formula & symmetry & system & experimental value & functional & remark & result \\
\hline
LiKSe₆At₂ & R3 & - & - & PBE0 & - & calculated band gap Eg 2.48 eV \\
Lu₂MgGeO₆ & R3̄ & - & - & DFT (PBEsol) & - & static dielectric constant 19.1 \\
CuSnBi & F-43m & at 4.5 GPa & - & PET-OMAD-S (machine-learned potential) & - & mean atomic volume 22.3 Å^3/atom \\
Ba2F5 & Ibam & - & - & HSE06 hybrid DFT & - & density of states N(E) averaged over approximately EF ± 0.4 eV 0.292 states/eV per atom \\
LuNbN2 & P63/mmc & - & - & DFT (PBEsol) & - & elastic tensor component C44 195.9 GPa; Poisson's ratio from the Hill-averaged bulk and shear moduli 0.213; polycrystalline longitudinal sound velocity 6.928 km/s; aggregate shear-wave velocity VS 4.184 km/s; Debye temperature from elastic constants 611.8 K \\
Li₂O & Pnma & +2.4% biaxial strain in the (001) plane, other dimensions held & - & DFT (PBEsol) & - & elastic strain energy 5.193 meV per atom; average in-plane stress (σxx + σyy)/2 (tensile > 0) 4.328 GPa \\
SnAlAgTe₃S & P1 & - & - & r2SCAN meta-GGA & - & avg. distance from S to its 3 NNs 2.439 angstrom \\
Hf₃MgAs₄ & Pm3̄m & - & - & HISS & - & Poisson's ratio from the Hill-averaged bulk and shear moduli 0.243; polycrystalline longitudinal sound velocity 4.987 km/s; aggregate shear-wave velocity VS 2.907 km/s; Debye temperature from elastic constants 355.3 K \\
CuAuRhY & Pmmm & - & - & DFT (PBEsol) & without LO-TO splitting & top zone-centre optical mode 204 cm-1 \\
Zn₅CdSe₂Te₄ & P3m1 & - & - & PET-OMAD-S (machine-learned potential) & - & min. optical phonon freq. at Γ (imag. as negative) 23.93 cm-1; lattice thermal conductivity at 300 K, averaged over x, y and z 6.221 W/m·K; in-plane (⊥ c) lattice thermal conductivity at 300 K 6.604 W/m·K; c-axis lattice thermal conductivity at 300 K 5.454 W/m·K; average lattice thermal conductivity of the isotopically pure crystal at 300 K 6.402 W/m·K \\
AuTiZr & I4mm & - & - & WC & - & calculated band gap Eg 0.00 eV \\
ZrSrTeO₆ & P312 & - & - & OFR2 & - & formation energy from the elements -2.40 eV per atom \\
BiKSe₂ & R3m & - & - & DFT (PBEsol) & - & formation energy from the elements -0.78 eV per atom \\
MnCr₂Zr & F4̄3m & - & - & MACE-MPA-0 (machine-learned potential) & - & bulk elastic modulus 133 GPa \\
CaMn2As2 & P-3m1 & - & - & DFT-LDA & not the ground state & density of states N(E) averaged over approximately EF ± 0.2 eV 0.681 states/eV per atom; spin polarisation in the vicinity of the Fermi level 3.72 %; largest local magnetic moment (spin contribution) 2.437 μB \\
Ga₂Nb₆C & P4/mmm & - & - & DFT (PBEsol) & - & bulk elastic modulus 190 GPa \\
hexagonal diamond Sn & P6₃/mmc & -0.5% biaxial strain in the (0001) plane & unstrained Sn (I41/amd): volume = 27.05 Å³/atom (diffraction) & vdW-DF2 & - & mean atomic volume 40.1 Å^3/atom \\
Pd3Cu5 & Cmmm & +2.4% uniaxial strain along [001] & - & r2SCAN meta-GGA & - & mean atomic volume 12.9 Å^3/atom \\
BeSe & P4/nmm & +0.5% uniaxial strain along [100] & - & PET-OMAD-S+D3(BJ) (machine-learned potential) & - & elastic strain energy 0.176 meV per atom; tension-positive uniaxial stress 0.657 GPa \\
ordered In₀.₇₅Ga₀.₂₅Sb & Pmm2 & - & - & mTASK & doubtful: the gap is so narrow that the bands may be inverted & CBM effective mass 0.02 m0 \\
GaIr₃Y₂ & R3̄m & - & - & DFT (PBEsol) & - & elastic tensor component C33 286.6 GPa; elastic tensor component C44 45.41 GPa; direction-averaged Drude plasma frequency 3.891 eV; intraband plasma frequency ωp (E ∥ ab) 3.240 eV; unscreened plasma frequency along c 4.943 eV; (ρλ)_avg over directions 15.06 10⁻¹⁶ Ω m² \\
PtGa & P63/mmc & on the lattice of PtSn & - & WC & - & density of states N(E) averaged over approximately EF ± 0.2 eV 0.333 states/eV per atom; avg. Fermi velocity vF 7.843 10⁵ m/s \\
HfNbB₂ & Amm2 & on the lattice of NbWB2 & - & HSE06 hybrid DFT & - & density of states N(E) averaged over approximately EF ± 0.2 eV 0.277 states/eV per atom; avg. Fermi velocity vF 6.370 10⁵ m/s \\
B2 RuAl & Pm-3m & +3% shear strain between [001] and [110] & - & r2SCAN meta-GGA & - & min. optical phonon freq. at Γ (imag. as negative) 303.6 cm-1 \\